monoclinic ordered Nb0.4Ta0.6 (#12)
functional: PBEsol
volume: 18 Å³ per atom

rhombohedral In5Al2AsSb6 (#160)
functional: PET-OMAD-S (machine-learned potential)
volume: 32 Å³ per atom

Ca4LaY3Zn4 (Cm)
functional: SevenNet-0 (machine-learned potential)
volume: 29 Å³ per atom

orthorhombic K2Li4BiSb (#25), uniaxial strain ∥ [001]: -1.5%
functional: r2SCAN
volume: 28 Å³ per atom

tetragonal CuInGa4S8 (#111)
functional: SG4
volume: 21 Å³ per atom

Ba9TeSe2 (C2/m)
functional: PBEsol
volume: 52 Å³ per atom

rhombohedral SrAgCuZn (#160)
functional: optB88-vdW
volume: 23 Å³ per atom

tetragonal Co4Al3Ge (#123)
functional: HISS
remark: doubtful
volume: 12 Å³ per atom

cubic Li3Te (#221)
functional: optB86b-vdW
volume: 18 Å³ per atom

L12 TiPd3 (Pm-3m), +0.75% biaxial strain in the (111) plane
functional: OFR2
volume: 15 Å³ per atom
experiment: unstrained TiPd3 (Pm-3m): volume = 13.94 Å³/atom (diffraction)

trigonal SrPb2Te3 (#164)
functional: AM05
volume: 35 Å³ per atom

trigonal SnHgS2 (#156)
functional: r2SCAN
volume: 28 Å³ per atom